{"formula": "trigonal Hg2AsBr", "sg": "P3m1", "xc": "optB88-vdW", "remark": "without LO-TO splitting", "highest Γ-point phonon frequency [cm⁻¹]": 177}
{"formula": "RbKCd2F6", "sg": "Fm-3m", "case": "on the lattice of RbKZn2F6", "xc": "GGA-PBE", "remark": "without LO-TO splitting", "highest Γ-point phonon frequency [cm⁻¹]": 690}
{"formula": "tetragonal InGa3Al2N6 (indium gallium aluminum nitride)", "sg": "P-4m2", "case": "-2.25% biaxial strain in the (110) plane", "xc": "PET-OMat-S (machine-learned potential)", "remark": "without LO-TO splitting", "highest Γ-point phonon frequency [cm⁻¹]": 764}
{"formula": "2H-tin(IV) sulfide", "case": "+0.5% uniaxial strain along [1-100]", "xc": "PBE+D3(BJ)", "remark": "without LO-TO splitting", "highest Γ-point phonon frequency [cm⁻¹]": 333, "expt.": "unstrained SnS2 (P-3m1): highest zone-centre phonon = 339 cm⁻¹ (single crystal, room-temperature far-infrared reflectivity)"}
{"formula": "rhombohedral Mn3PdFe3 intermetallic", "sg": "R3", "xc": "PET-OMat-S (machine-learned potential)", "remark": "without LO-TO splitting", "highest Γ-point phonon frequency [cm⁻¹]": 229}
{"formula": "orthorhombic Au3Cu3Sb2 (gold copper antimonide)", "sg": "Pmm2", "xc": "PET-OMat-S (machine-learned potential)", "remark": "without LO-TO splitting", "highest Γ-point phonon frequency [cm⁻¹]": 201}
{"formula": "L12 PtNi3", "sg": "Pm-3m", "case": "at 8 GPa", "xc": "MEAM (force field)", "remark": "without LO-TO splitting", "highest Γ-point phonon frequency [cm⁻¹]": 299}
{"formula": "W2MoO9", "sg": "Cmmm", "xc": "SevenNet-0 (machine-learned potential)", "remark": "without LO-TO splitting", "highest Γ-point phonon frequency [cm⁻¹]": 935}
{"formula": "orthorhombic ordered Hf0.75Ti0.25C", "sg": "Cmmm", "xc": "MACE-MPA-0 (machine-learned potential)", "remark": "without LO-TO splitting", "highest Γ-point phonon frequency [cm⁻¹]": 729}
{"formula": "orthorhombic TiTaAl2 intermetallic", "sg": "Pmmm", "case": "at 1.5 GPa", "xc": "GGA-PBEsol", "remark": "without LO-TO splitting", "highest Γ-point phonon frequency [cm⁻¹]": 327}
{"formula": "cubic ordered InSe0.75S0.25", "sg": "Pm-3m", "case": "+3% uniaxial strain along [111], other dimensions held", "xc": "PET-OMat-S (machine-learned potential)", "remark": "without LO-TO splitting", "highest Γ-point phonon frequency [cm⁻¹]": 120}
{"formula": "orthorhombic PdMg4 intermetallic", "sg": "Ccce", "xc": "GGA-PBEsol", "remark": "without LO-TO splitting", "highest Γ-point phonon frequency [cm⁻¹]": 275}
{"formula": "SnSi3", "sg": "Fmm2", "case": "-1.5% biaxial strain in the (010) plane", "xc": "GGA-PBEsol", "remark": "without LO-TO splitting", "highest Γ-point phonon frequency [cm⁻¹]": 488}
{"formula": "tetragonal PbZnO2 (lead zinc oxide)", "sg": "P4/nmm", "case": "+3% biaxial strain in the (001) plane, other dimensions held", "xc": "GGA-PBEsol", "remark": "without LO-TO splitting", "highest Γ-point phonon frequency [cm⁻¹]": 467}
{"formula": "Cd3SeTe2", "sg": "P3m1", "xc": "LDA", "remark": "without LO-TO splitting", "highest Γ-point phonon frequency [cm⁻¹]": 188}
{"formula": "GaBAsP", "sg": "R3m", "xc": "r²SCAN+rVV10", "remark": "without LO-TO splitting", "highest Γ-point phonon frequency [cm⁻¹]": 718}
{"formula": "Nb4CN3", "sg": "Pmm2", "xc": "PET-MAD-S 1.6 (machine-learned potential)", "remark": "without LO-TO splitting", "highest Γ-point phonon frequency [cm⁻¹]": 710}
{"formula": "cubic magnesium plumbide (Mg2Pb)", "sg": "Fm-3m", "xc": "r²SCAN", "remark": "without LO-TO splitting", "highest Γ-point phonon frequency [cm⁻¹]": 207}
{"formula": "rhombohedral MnZnTe2 (manganese zinc telluride)", "sg": "R-3m", "xc": "MACE-MPA-0 (machine-learned potential)", "remark": "without LO-TO splitting", "highest Γ-point phonon frequency [cm⁻¹]": 168}
{"formula": "aluminum nitride (AlN)", "xc": "GGA-PBE", "remark": "without LO-TO splitting", "highest Γ-point phonon frequency [cm⁻¹]": 706, "expt.": "AlN (F-43m): highest zone-centre phonon = 646 cm⁻¹ (film, infrared spectroscopic ellipsometry)"}
{"formula": "trigonal ordered In0.5Al0.5Sb", "sg": "P3m1", "xc": "PET-OMAD-S (machine-learned potential)", "remark": "without LO-TO splitting", "highest Γ-point phonon frequency [cm⁻¹]": 296}
{"formula": "Sn3Ge3N8", "sg": "Pm", "xc": "PET-MAD-S 1.6 (machine-learned potential)", "remark": "without LO-TO splitting", "highest Γ-point phonon frequency [cm⁻¹]": 869}
{"formula": "trigonal ordered CdSe0.5Te0.5", "sg": "P3m1", "case": "+1.6% biaxial strain in the (0001) plane", "xc": "GGA-PBEsol", "remark": "without LO-TO splitting", "highest Γ-point phonon frequency [cm⁻¹]": 174}
{"formula": "trigonal MgCu3O4 (magnesium copper oxide)", "sg": "P3m1", "xc": "GGA-PBEsol", "remark": "without LO-TO splitting", "highest Γ-point phonon frequency [cm⁻¹]": 581}
{"formula": "CuGaBr4", "sg": "P2/m", "xc": "MACE-MPA-0+D3(BJ) (machine-learned potential)", "remark": "without LO-TO splitting", "highest Γ-point phonon frequency [cm⁻¹]": 218}
{"formula": "cubic TaK2SbO6", "sg": "Fm-3m", "xc": "PBE+U", "remark": "without LO-TO splitting", "highest Γ-point phonon frequency [cm⁻¹]": 831}
{"formula": "monoclinic HfSnS4 (hafnium tin sulfide)", "sg": "P2/m", "case": "+1.5% biaxial strain in the (100) plane", "xc": "PBE+D3(BJ)", "remark": "without LO-TO splitting", "highest Γ-point phonon frequency [cm⁻¹]": 319}
{"formula": "moncheite (platinum ditelluride)", "case": "-0.5% biaxial strain in the (10-10) plane", "xc": "GGA-PBEsol", "remark": "without LO-TO splitting", "highest Γ-point phonon frequency [cm⁻¹]": 176}
{"formula": "hexagonal Zn4As2Se", "sg": "P-6m2", "xc": "MACE-MPA-0 (machine-learned potential)", "remark": "without LO-TO splitting", "highest Γ-point phonon frequency [cm⁻¹]": 304}
{"formula": "tetragonal YRh2Si2 (yttrium rhodium silicide)", "sg": "I4/mmm", "xc": "MACE-MPA-0 (machine-learned potential)", "remark": "without LO-TO splitting", "highest Γ-point phonon frequency [cm⁻¹]": 416}
{"formula": "trigonal SnPtS4 (tin platinum sulfide)", "sg": "P3m1", "case": "+1.6% biaxial strain in the (0001) plane", "xc": "r²SCAN+D3(BJ)", "remark": "without LO-TO splitting", "highest Γ-point phonon frequency [cm⁻¹]": 354}
{"formula": "6H-CdI2", "sg": "P-3m1", "case": "-1.5% biaxial strain in the (0001) plane", "xc": "PBE+D3(BJ)", "remark": "without LO-TO splitting", "highest Γ-point phonon frequency [cm⁻¹]": 152}